Q: What does PBE give for orthorhombic ordered Sc₀.₈In₀.₂N (Immm) (remark: doubtful)?
A: The average high-frequency dielectric constant is 10.26.

Q: What does PBEsol give for the point defect v(Si)⁰ (next to 4 Ir, 2 Pt and 2 Si) in orthorhombic IrPtSi₂ (Pmc2₁) (32-atom supercell)?
A: The density of states within about 0.4 eV of the Fermi energy is 0.267 states/eV per atom.

Task: estimate the GFN1-xTB (tight binding) result for Ga3AlN4 (Pm).
Answer: bulk modulus B 97 GPa

Task: estimate the PET-MAD-S 1.6 (machine-learned potential) result for rhombohedral C₃Ta₃Ti (R3m).
Answer: lowest optical-branch frequency at the BZ center (negative for an imaginary mode) 75.35 cm⁻¹

Q: What does r2SCAN+D3(BJ) give for a 2D sheet of rhombohedral GaS (R-3m) (number of layers: 3)?
A: The EA is 3.64 eV.

Q: What does r2SCAN give for a slab cut parallel to the (010) plane of AuPdSn₈ (~12 Å thick, indexed on the ordered crystal's axes, outermost Sn replaced by Ge)?
A: The calculated bandgap energy is 0.00 eV.

Task: estimate the r2SCAN+rVV10 result for a 2D sheet of monoclinic AgP₂SbSe₆ (C2) (number of layers: 2).
Answer: electron effective mass 0.51 m_0

Task: estimate the PET-MAD-S 1.6+D3(BJ) (machine-learned potential) result for a neutral Ge-on-Sn antisite (site 1 of 2) in SnGeSiN4 (Pm) (28-atom cell, from the pure elements).
Answer: formation energy E_f -1.65 eV

Task: estimate the HSE06 result for a sheet of In2SeS (remark: doubtful).
Answer: EA 4.37 eV

Task: estimate the PBE result for the point defect In(Si) in zinc-blende CSi (1 out of 27) (remark: doubtful: the moment doesn't fit the electron count, so bands are partly filled on this k-mesh).
Answer: M_tot per cell 0.778 Bohr magnetons and highest spin moment of any atom 0.036 Bohr magnetons

Task: estimate the PBE result for the orthorhombic GeMoSi (0 0 1) surface (Cmcm) (7.0 Å slab).
Answer: density of states within about 0.2 eV of the Fermi energy 0.723 states/eV per atom

Task: estimate the HSE06@PBE result for the antifluorite Li₂Te (1 1 1) surface (7.4 Å slab).
Answer: calculated bandgap energy 3.73 eV

Q: What does LDA give for trigonal Ge₂S₂Sc₂Se₃ (P-3m1)?
A: The harmonic average of the effective mass of holes over crystal directions is 0.771 m_0.

Task: estimate the PBE result for the rhombohedral AlO₃Y (11-20) surface (R-3c) (10.6 Å slab).
Answer: calculated bandgap energy 3.99 eV

Task: estimate the SevenNet-0 (machine-learned potential) result for the point defect v(Sb)⁰ (site 2 of 2) in triclinic Bi₂Sb₂SeTe₅ (P1) (30 atoms per supercell, pure elements as reference).
Answer: formation energy E_f 0.81 eV

Q: What does PBEsol give for Sb substituting for Zn (site 1 of 2) in CdHgZn2Se2Te2 (Pm) (25% Sb)?
A: The calculated largest Eg near the Fermi energy is 0.236 eV and the calculated highest occupied to lowest unoccupied eigenvalue gap is 0.000 eV.

Task: estimate the SCAN result for the point defect v(Sn)⁰ in tetragonal ordered Sn₀.₂Si₀.₃Ge₀.₅ (I-4m2) (30 atoms per supercell, pure elements as reference).
Answer: formation energy E_f 2.39 eV

Q: What does PBEsol give for the orthorhombic BiInNi₂ (1 0 0) surface (Pmn2₁) (4.0 Å slab)?
A: The density of states within about 0.2 eV of the Fermi energy is 0.798 states/eV per atom.

Q: What does r2SCAN+rVV10 give for the trigonal Al₃NiPt (11-20) surface (P3m1) (6.2 Å slab)?
A: The density of states within about 0.2 eV of the Fermi energy is 0.359 states/eV per atom.

Task: estimate the PBE result for Cs5AgSe3 (P-62m).
Answer: E_f -0.87 eV atom⁻¹

Task: estimate the r2SCAN result for orthorhombic InS (Pnnm).
Answer: V/N 24.9 Å3/atom
Measurements on it find a volume of 23.29 Å³/atom (diffraction).

Q: What does PBEsol give for the tetragonal AgCuSn (0 0 1) surface (I4/mmm) (18.9 Å slab)?
A: The specific surface energy is 0.61 J/m2.

Task: estimate the PBEsol result for the point defect P(C) (site 1 of 2) in monoclinic CGe₂Si₃ (Cm) (1 out of 6).
Answer: ΔE_sub -1.36 eV

Task: estimate the PBEsol result for the hexagonal As₃NSi₃ (0001) surface (P6₃/m) (3.8 Å slab).
Answer: EA 3.69 eV

Q: What does PBEsol give for Na4SiGeO6 (Cm)?
A: The isotropic aggregate VP is 5.862 km/s, the isotropic aggregate VS is 3.238 km/s and the Debye temperature from elastic constants is 452.0 K.

Task: estimate the PBEsol result for the tetragonal HfN₃Ti₂ (1 1 0) surface (I4/mmm) (4.4 Å slab).
Answer: density of states within about 0.2 eV of the Fermi energy 0.381 states/eV per atom

Task: estimate the PBEsol result for the point defect As(Si) (site 2 of 3) in rhombohedral CSi₇ (R3) (1 out of 28).
Answer: density of states within about 0.4 eV of the Fermi energy 0.216 states/eV per atom

Q: What does PBE+D3 give for the tetragonal Mg₂N₄SiSn (1 0 0) surface (I-4) (9.4 Å slab) (remark: doubtful: it includes the strain energy of another functional's geometry)?
A: The specific surface energy is 3.07 J/m2.

Q: What does PET-MAD-S 1.6 (machine-learned potential) give for trigonal Al₂NbRu₃ (P-3m1)?
A: The E_f is -0.75 eV atom⁻¹.

Q: What does PET-OMAD-S (machine-learned potential) give for the beta-N₄Si₃ (0001) surface (4.4 Å slab)?
A: The specific surface energy is 2.96 J/m2.
Measurements on N4Si3 (phase not stated) find a mean surface energy of 1.8 J/m² (powder, clean, not oxidised).

Task: estimate the PBEsol result for the monoclinic GeN₄Si₂ (0 1 0) surface (P2₁/m) (7.4 Å slab).
Answer: specific surface energy 2.59 J/m2

Task: estimate the r2SCAN result for the NaCl-type SbTh (0 0 1) surface (12.6 Å slab).
Answer: specific surface energy 0.66 J/m2